Benchmark for Pr4NiCd (F-43m)

Lattice constant a: calculated: DFT (PBE) 14.05 Å | measured: 13.902 Å (Guinier powder X-ray diffraction)